low-temperature argyrodite Cu8GeS6: theory against experiment

### Formation energy
| source | value | notes |
|---|---|---|
| HSE06 | -0.33 eV/atom | calculated |
| r2SCAN | -0.247 eV/atom | calculated |
| r2SCAN+rVV10 | -0.249 eV/atom | calculated |
| HSEsol | -0.343 eV/atom | calculated |
| expt. | -433.2 kJ/mol, or -0.2993 eV/atom | formation enthalpy, EMF with Cu4RbCl3I2 solid electrolyte |
| expt. | -425.9 kJ/mol, or -0.2943 eV/atom | formation enthalpy, α, 298 K, EMF |
| expt. | -429 kJ/mol, or -0.296 eV/atom | formation enthalpy, 298 K, EMF |

### Volume
| source | value | notes |
|---|---|---|
| HSE06 | 16.22 Å³/atom | calculated |
| r2SCAN+rVV10 | 15.52 Å³/atom | calculated |
| r2SCAN | 15.84 Å³/atom | calculated |
| HSEsol | 15.52 Å³/atom | calculated |
| expt. | 16.15 Å³/atom | 293 K, diffraction |
| expt. | 16.14 Å³/atom | diffraction |

### Density
| source | value | notes |
|---|---|---|
| HSE06 | 5.28 g/cm³ | calculated |
| r2SCAN+rVV10 | 5.52 g/cm³ | calculated |
| r2SCAN | 5.4 g/cm³ | calculated |
| HSEsol | 5.37 g/cm³ | calculated |
| expt. | 5.358 g/cm³ | α, orthorhombic, from X-ray cell |
| expt. | 5.28 g/cm³ | theoretical density from X-ray cell |